Q: What does optB88-vdW give for MoFeO4Cl (space group #129) (remark: not the ground state)?
A: The mean atomic volume is 17.1 Å^3/atom.
In the lab, MoFeO4Cl (P4/nmm) shows a volume of 16.24 Å³/atom (diffraction).

Task: estimate the HISS result for a neutral Se vacancy in a sheet of Zr2TiSe6 (36-atom cell).
Answer: calculated widest gap in the density of states around E_F 1.487 eV and calculated gap between the highest occupied and lowest unoccupied levels 0.000 eV

Q: What does HSE give for the (001) surface of CsYbI3 (space group Pnma) (12.5 Å film) (remark: 4f levels left out)?
A: The CBM depth below vacuum is 2.23 eV.

Q: What does HSE give for the (010) surface of TaO2 (space group P21/c) (9.6 Å film)?
A: The ionization potential (IP) is 5.00 eV.